We ran vdW-DF2 on WV in Pm-3m and found that its formation energy per atom is -0.1 eV atom⁻¹.
When Rb₃ClBr₂ in P3̄m1 (at 0.5 GPa) is calculated with DFT (r2SCAN), the volume per atom is 38 Å³/atom.
When Li₂ZnSiS₄ in I4̄2m is calculated with PET-OMAD-S (machine-learned potential), the bulk modulus B is 49 GPa.
When TiW in P21/m is calculated with DFT (PBEsol), the electron-phonon coupling constant λ is 0.586 and the conduction-electron mean free path at 300 K is 3.770 nm.
We ran DFT (r2SCAN) on ZrAsSe in C2/m and found that its electronic DOS in a window of about ±0.4 eV centered on the Fermi energy is 0.187 states/eV per atom.
We ran DFT-LDA on vanadium monoxide (VO) in P4/nmm (remark: without LO-TO splitting) and found that its highest optical phonon frequency at Γ is 491 cm-1.
When iridium triantimonide (IrSb₃) in Im3̄ (-2.4% biaxial strain in the (111) plane) is calculated with PET-MAD-S 1.6 (machine-learned potential), the volume per atom is 25 Å³/atom. In experiments on unstrained IrSb3 (Im-3), the volume is 24.76 Å³/atom (diffraction).
We ran hybrid DFT (HSE06) on Ba₂CaSe₃ in P3̄m1 and found that its CBM effective mass is 0.40 mₑ.